DFT results

At the PBEsol level, TaZr2C3 (I4/mmm) shows a calculated Eg of 0.0 eV.

According to HSE06@PBE, Cd3ZnS4 (Cm) (+2.4% uniaxial strain along [100]) has a calculated Eg of 2.1 eV.

At the r²SCAN level, Al2RhRu3Ti2 (P4/mmm) (under biaxial strain of -2% in the (001) plane) shows a calculated Eg of 0.0 eV.

In experiments on O2Si (P42/mnm), the optical gap is 8.75 eV (single crystal, 290 K, optical absorption threshold). At the GW (G0W0@PBE) level, rutile-type O2Si shows a calculated Eg of 7.8 eV.

Measurements on unstrained S3Sc2 (Fddd) find a band gap of 2.8 eV. According to r²SCAN, S3Sc2 (C2/m) (uniaxial strain ∥ [010]: +0.5%) has a calculated Eg of 1.4 eV.

At the PBE+D3(BJ) level, Zr3NbSe8 (Pmm2) shows a calculated Eg of 0.0 eV.

At the HSE06@PBE level, In6O12W (R-3) (uniaxial strain ∥ [1-100]: +0.5%) shows a calculated Eg of 3.6 eV.

At the r²SCAN level, an atomically thin sheet of AlBrCuP (+0.5% in-plane biaxial strain) shows a calculated Eg of 0.0 eV.

At the r²SCAN level, InGaNAs (P3m1) (-0.5% biaxial strain in the (11-20) plane) shows a calculated Eg of 0.0 eV.

At the HSE06@PBE level, KSrHfBiO6 (F-43m) shows a calculated Eg of 3.3 eV.

At the PW91 level, a sheet of SnSeTe (on the lattice of MoSeTe) shows a calculated Eg of 0.0 eV.

At the PBE+D3(BJ) level, AgAu2Sn (F-43m) shows a calculated Eg of 0.0 eV.

According to r²SCAN, GaInSe2 (I222) has a calculated Eg of 0.2 eV.

According to rSCAN, NbTi2Al6 (C222) (on the lattice of NbW2Al6) has a calculated Eg of 0.0 eV.

According to HSE06@PBE, Pb2AlNbO6 (P4/mmm) has a calculated Eg of 2.3 eV.

At the PBE0@PBE level, GeO4Si (Cmmm) (under 1.5 GPa) shows a calculated Eg of 5.9 eV.

According to HSE06, MgZnAsF (P-6m2) has a calculated Eg of 0.8 eV.

According to HSE06@PBE, Al2AsBN4 (Cm) (under 6 GPa) has a calculated Eg of 1.6 eV.

At the mBJ level, InN3ScY (Cm) (sheared by +4.5% between the [001] and [010] axes) shows a calculated Eg of 1.8 eV.

According to PBE, an atomically thin sheet of STaTe (+1% in-plane biaxial strain) has a calculated Eg of 0.0 eV.

According to HSE06, Hf3Se2Te6W (P3m1) has a calculated Eg of 0.0 eV.

At the PBEsol level, Ba2CoHgO4 (P4/mmm) (uniaxial strain ∥ [100]: +0.75%) shows a calculated Eg of 0.0 eV.

According to PBE+D3(BJ), Br2F2Ti (Cmmm) has a calculated Eg of 0.5 eV.

At the r²SCAN level, Ge3Si2Sn (Cm) (44% unlike-species pairs, Cm ordering) shows a calculated Eg of 0.2 eV.

At the PBE level, GeNi2Si (Pmn2_1) (uniaxial strain ∥ [100]: -1.5%) shows a calculated Eg of 0.0 eV.

At the HSE06@PBE level, AlInSb2 (R3m) (under 1.5 GPa) shows a calculated Eg of 1.0 eV.

At the LDA level, IrAg (Cmmm) (on the lattice of IrCu) shows a calculated Eg of 0.0 eV.

At the PBE0@PBE level, K2MgH4 (I4/mmm) (+1.2% biaxial strain in the (001) plane) shows a calculated Eg of 5.2 eV.

At the HSE06 level, an atomically thin sheet of S2Zr (lattice parameters set to SnS2 values) shows a calculated Eg of 2.1 eV.

As measured, BrNa (NaCl structure, Fm-3m) at ambient pressure has a band gap of 7.5 eV (approximate value). At the PBE level, rock-salt BrNa (Fm-3m) (under 3 GPa) shows a calculated Eg of 4.6 eV.

At the HSE06@PBE level, Ge4N4OS (Cm) shows a calculated Eg of 4.1 eV.

According to PBE+D3(BJ), S3Se5TiW3 (P3m1) has a calculated Eg of 0.0 eV.